crystal; space group; system; method; remark; result; experiment
Ta3V3B4; P2/m; -; r2SCAN+D3(BJ)-ATM+SOC; doubtful: it includes the strain energy of another functional's geometry; formation energy -0.7 eV/atom; -
rhombohedral Ga2TeS; R3m, rhombohedral; -; rev-vdW-DF2; -; lowest optical phonon at the zone centre (negative if imaginary) 57.33 cm⁻¹; -
beta-TaNO; P21/c; (001) surface, 7.7 Å film; rSCAN; -; calculated band gap 2.2 eV; bulk TaNO (P21/c): band gap 2.5 eV
trigonal CdZnSe2(11-20) surface; P3m1, trigonal; 4.1 Å thin film; DFT-PBEsol; -; calculated band gap 2.4 eV; bulk CdZnSe2 (alloy, F-43m): band gap 2.1 eV (experimental value quoted from Adachi's 2009 compilation)
rhombohedral zinc(II) chloride (ZnCl2); R-3m, rhombohedral; -; PBE+D3(BJ); -; "lattice constant a 3.553 Å; lattice constant c 17.42 Å; density 3.565 g/cm³; mean distance to the nearest neighbour 2.468 Å; mean spacing of the layers 5.806 Å"; ZnCl2 (phase not stated): density 2.9 g/cm³ (298 K)
tetragonal KAg2AsO4(100) surface; I-42m, tetragonal; 5.9 Å thin film; DFT-r2SCAN; -; ionization energy 5.5 eV; -
monoclinic FeCoNi; P2/m, monoclinic; -; DFT-PBE; -; formation energy 0.0 eV/atom; -
tetrataenite (NiFe); -; (110) surface, 10.5 Å thin film; DFT-r2SCAN; -; work function 4.6 eV; -
CaPbTe2; -; (11-20) film, about 9 Å thick ({110} on the underlying cubic axes); HSE06@PBE; -; electron affinity 3.0 eV; -
monoclinic Ga4P2AsSb(010) surface; Cm, monoclinic; 6.0 Å thin film; HSE06@PBE; -; electron affinity 4.7 eV; -
rhombohedral Al3In3WO12; R3, rhombohedral; -; DFT-r2SCAN; -; mean electron effective mass 0.37 m_e; -
monoclinic ZrGe2Si3N8; Pm, monoclinic; -; SCAN; doubtful: it includes the strain energy of another functional's geometry; energy of mixing from Ge3Si3N8 and Zr3Si3N8 in the Pm structure 42.18 meV/atom; -
hexagonal CaMgCuS3; P-62m, hexagonal; -; BLYP; -; formation energy -1.2 eV/atom; -
rhombohedral CdCoC2O6; R-3, rhombohedral; -; mBJ; -; largest spin moment on one atom 2.819 μB; -
diamond-cubic germanium(001) surface; Fd-3m, cubic; H-passivated thin film, t = 4.3 Å; revPBE+D3(BJ); doubtful: it includes the strain energy of another functional's geometry; surface energy relative to the bulk and H2 molecules 0.937 J/m²; -
wurtzite GaAs; P63mc; (10-10) surface, 10.3 Å film; DFT-PBEsol; -; surface energy 0.6 J/m2; GaAs (zinc-blende, F-43m): surface energy 0.86 J/m² ((110) face)
trigonal SiGe; P3m1, trigonal; neutral point defect V_{Ge} (next to 4 Ge), periodic cell with 24 atoms; DFT-PBEsol; doubtful; "net spin moment of the cell 0.222 μB; largest spin moment on one atom 0.050 μB"; -
hexagonal gallium monotelluride; -; sheet, 3-layer stack; PBEsol+D3(BJ); -; electron affinity 4.3 eV; -
cubic Al4As3P; Pm-3m, cubic; -; DFT-PBEsol; -; "density 4.294 g/cm³; mean distance to the nearest neighbour 2.600 Å; lattice constant a 5.200 Å; mean distance from As to its 6 nearest neighbours 2.600 Å; mean distance from P to its 6 nearest neighbours 2.600 Å"; -
triclinic Mg5Zn3Se6Te2; P1, triclinic; -; DFT (LDA); -; "density 4.261 g/cm³; mean distance to the nearest neighbour 2.485 Å; lattice constant a 7.953 Å; lattice constant b 7.967 Å; lattice constant c 8.335 Å; mean distance from Zn to its 4 nearest neighbours 2.489 Å"; -
δ-hafnium(III) nitride; -; -; SevenNet-0 (machine-learned potential); -; bulk modulus 280 GPa; bulk modulus 260 GPa
In2HfSiO7; Cm; -; SevenNet-l3i5+D3(BJ) (machine-learned potential); -; volume 14 Å³/atom; -
CuPt-ordered InGaSb2; -; -; DFT-PBEsol; -; volume 32 Å³/atom; -
ferroelectric orthorhombic zirconium(IV) oxide(100) surface; -; 13.3 Å thin film; DFT-HSE06; -; calculated band gap 5.1 eV; bulk ZrO2 (phase not stated): band gap 5.83 eV